Simulation summary

Formula	Symmetry	System	measured	Functional	Remark	Result
ZrSiTe (zirconium silicon telluride)	-	2D sheet, uniaxial Δa/a_0 = +3% at fixed transverse dimensions, with a the shortest lattice vector	-	HSE03	-	electron work function 5.22 eV
Cl6 Cu1 K1 Mn1	P312	-	-	r²SCAN+rVV10	-	volume 25.2 Å^3/atom
Ba1 O3 Ta1	Pm3̄m	-	-	OFR2	-	volume 13.6 Å^3/atom
H6 Mg2 Ru1	Fm3̄m	-	-	DFT-HSE06	-	theoretical smallest direct gap 4.560 eV
Sn2STe	P4/mmm	-	-	SCAN+rVV10	-	relative total energy (Amm2 phase taken as zero) 45.32 meV atom⁻¹
Hf5Zn3	P4/mmm	-	-	DFT-PBEsol	-	formation energy from the elements -0.19 eV atom⁻¹
Fe5 Ni1 Pd3 Pt1	P4mm	-	-	DFT-PBEsol	-	a 2.645 Å; unit cell dimension c 18.26 Å; mass per unit volume 11.08 g/cm3; ⟨d_NN⟩ 2.596 Å; shortest bond length from Pd to its first coordination sphere 2.639 Å; d_max from Pd to its first coordination shell 2.651 Å
Ge1 La3 N1	Pm3̄m	-	-	DFT-r2SCAN	-	formation energy from the elements -1.07 eV atom⁻¹
Si2CN4	Aea2	+0.5% uniaxial strain along [010]	-	GFN1-xTB (tight binding)	-	theoretical E_g 3.80 eV
Fe1 Si2 Ti2	Immm	-	-	DFT-HSE06	-	volume 13.5 Å^3/atom
Cr1 Ni3 Pt4	I4/mmm	-3.6% [001] uniaxial strain	-	DFT-PBEsol	-	mean ε_trans 1.326 %
Ba1 Ca1 O6 Zr2	Amm2	-	-	DFT-r2SCAN	-	formation energy from the elements -3.57 eV atom⁻¹
RbAgF6	R-3	-	-	G0W0+BSE	-	binding energy of the lowest Q = 0 exciton 4.167 eV; energy of the first bright exciton 4.446 eV
Fe2 Ni3 O8 V1	R3̄m	-	-	PBE+U	-	theoretical band gap on the k-point mesh, which may exceed the true gap (0 if below 0.1 eV) 1.41 eV
TaMn2P2	I4/mmm	-	-	DFT-PBEsol	-	volume 12.2 Å^3/atom
C26H10F4S4	P21/c	at 1 GPa	-	r²SCAN+rVV10	doubtful	hole effective mass (harmonic mean over directions) 4.317 m0
B20 PtAl	P2₁3	-	-	DFT-r2SCAN	-	Poisson's ratio (Voigt–Reuss–Hill average) 0.320; polycrystalline longitudinal sound velocity 4.980 km s⁻¹; v_t (polycrystal) 2.561 km s⁻¹; θ_D from the mean sound velocity 350.1 K
Fe1 Ga1 Mn1 W1	F4̄3m	-	-	DFT-PBEsol	-	K_0 272 GPa
Co1 Te4 Ti2	C2/m	-	-	DFT-PBEsol	-	K_0 82 GPa
Co2AsO6	P-31m	-	-	DFT-HSE06	-	highest spin magnetic moment among all atomic sites 0.191 μB
Ca3 N1 P2 Y1	Immm	+1.5% uniaxial deformation along [001], cell otherwise fixed	-	GW (G₀W₀@HSE06)	-	theoretical smallest direct gap 1.994 eV
Bi2 O6 Ra1	P3̄1m	lattice parameters set to RaSb₂O₆ values	-	TASK	-	effective mass of electrons 0.55 m0
CsMnBr₃ (cesium manganese bromide)	Pm3̄m	-	-	PET-OMat-S (machine-learned potential)	-	K_0 26 GPa
stannite-type copper cadmium tin sulfide	-	-1% [110] uniaxial strain	-	DFT-HSE06	-	mean ε_trans 0.326 %
C6 N6 O3	P2₁	-	-	r²SCAN+D3(BJ)	-	shortest bond length from N to its first coordination sphere 1.152 Å; d_max from N to its first coordination shell 1.383 Å
Cd1 Pb3 S5 Sn1	R3m	-	-	DFT-r2SCAN	-	volume 24.9 Å^3/atom
Ti2CN	P-3m1	P-3m1 order with 100% unlike pairs	-	WC	doubtful: it includes the strain energy of another functional's geometry	total energy minus that of the P3̄m1 configuration in which 33% of pairs are unlike 13.70 meV atom⁻¹
1T-titanium diselenide	P3̄m1	-	band gap = 0.08 eV (1T, normal (undistorted) phase, single crystal, ARPES)	vdW-DF3-opt1	-	theoretical E_g 0.00 eV
Nb4Ru5Al	P4/mmm	-	-	PET-OMat-S (machine-learned potential)	-	formation energy from the elements -0.32 eV atom⁻¹
SrSbAsO6	P-31m	-	-	DFT-PBEsol	-	Hill shear modulus 52.35 GPa; Young's modulus E in the Hill approximation 135.0 GPa; highest zone-center phonon frequency of the computed cell 715.9 cm-1; median optical transition energy 9.261 eV; ΔE vs. P312 order 25.23 meV atom⁻¹; Poisson's ratio (Voigt–Reuss–Hill average) 0.290
Co3 Mo1 Ni3 Ta1	Amm2	-	-	DFT-r2SCAN	-	electronic density of states near the Fermi level (within about 0.2 eV) 0.634 states/eV per atom; Hill shear modulus 118.7 GPa; Young's modulus E in the Hill approximation 310.1 GPa; Poisson's ratio (Voigt–Reuss–Hill average) 0.306; polycrystalline longitudinal sound velocity 6.130 km s⁻¹; v_t (polycrystal) 3.239 km s⁻¹
Al2 B6 Li1	P6/mmm	-	-	PET-OMAD-S (machine-learned potential)	-	formation energy from the elements -0.14 eV atom⁻¹